Task: estimate the DFT-HSE06 result for Nb2CuRh intermetallic [C2/m, No. 12].
Answer: calculated band gap 0.00 eV

Q: What does DFT-HSE06 give for Al3Au2Zn intermetallic [P4/mmm, No. 123]?
A: The calculated band gap is 0.00 eV.

Q: What does TM give for the lithium silver zirconium selenide LiAg3ZrSe4 [P-43m, No. 215]?
A: The E_f is -0.62 eV per atom.

Task: estimate the DFT-r2SCAN result for Ga2Se2Te [I41md] (-2% uniaxial strain along [001]).
Answer: lowest optical phonon frequency at Γ (imaginary shown as negative) 45.65 1/cm, lattice thermal conductivity (κxx + κyy + κzz)/3 at room temperature 3.236 W/mK, 300 K lattice thermal conductivity (LTC) transverse to the c axis 3.354 W/mK, κL along the c axis at room temperature 2.999 W/mK and average lattice thermal conductivity of the isotopically pure crystal at room temperature 3.286 W/mK

Q: What does MACE-MPA-0 (machine-learned potential) give for the barium scandium ruthenium oxide Ba2ScRuO6 [Fm-3m, No. 225] (remark: not the ground state; without LO-TO splitting)?
A: The highest phonon wavenumber at q = 0 (without LO–TO splitting) is 718 1/cm.

Task: estimate the DFT (LDA) result for Mg3ZrRh4 intermetallic [P4/mmm, No. 123].
Answer: E_f -0.66 eV per atom

Task: estimate the PET-MAD-S 1.6 (machine-learned potential) result for K2CaCdBiSb [I212121].
Answer: E_f -0.76 eV per atom

Q: What does DFT-PBEsol give for Zn3SSe2 [P3m1, No. 156]?
A: The atomic volume is 21.3 Å³/atom.

Task: estimate the rVV10 result for Y2ZnCo3 intermetallic [R-3m, No. 166].
Answer: density of states within about 0.2 eV of the Fermi energy 1.218 states/eV per atom, DOS spin polarization near EF -46.94 % and max. atomic spin moment ms 1.012 μB

Task: estimate the DFT-PBEsol result for Sc2SbO2 [I4/mmm, No. 139].
Answer: lowest optical phonon frequency at Γ (imaginary shown as negative) 66.08 1/cm

Q: What does SCAN+rVV10 give for the cadmium boride Cd2B [P-3m1, No. 164] (at the lattice parameters of Mg2B)?
A: The density of states within about 0.2 eV of the Fermi energy is 0.282 states/eV per atom.

Task: estimate the DFT-HSE06 result for InGa2BAs4 [R3m, No. 160].
Answer: atomic volume 21.9 Å³/atom

Q: What does DFT-r2SCAN give for Cu3SbS4 [P-43m, No. 215] (+2.4% [111] uniaxial strain) (remark: without LO-TO splitting)?
A: The highest phonon wavenumber at q = 0 (without LO–TO splitting) is 300 1/cm.
In the lab, Cu3SbS4 (I-42m) shows a highest zone-centre phonon of 344 cm⁻¹ (film, Raman).

Q: What does DFT-r2SCAN give for Zr2Bi intermetallic [I4/mmm, No. 139] (remark: without LO-TO splitting)?
A: The highest phonon wavenumber at q = 0 (without LO–TO splitting) is 249 1/cm.

Task: estimate the DFT-r2SCAN result for wurtzite HgTe [P63mc] (remark: doubtful).
Answer: lattice thermal conductivity (κxx + κyy + κzz)/3 at room temperature 0.798 W/mK, 300 K lattice thermal conductivity (LTC) transverse to the c axis 0.754 W/mK and average lattice thermal conductivity of the isotopically pure crystal at room temperature 0.799 W/mK
Measurements on HgTe (F-43m) find a thermal conductivity of 2.5 W/(m K) (300 K). Measurements on HgTe (sphalerite, F-43m) find a thermal conductivity of 2 W/(m K) (300 K).

Task: estimate the DFT-PBEsol result for the lanthanum chromium molybdenum oxide La2CrMoO8 [C2, No. 5] (+3% [001] uniaxial strain).
Answer: magnetic moment per atom 0.17 μB/atom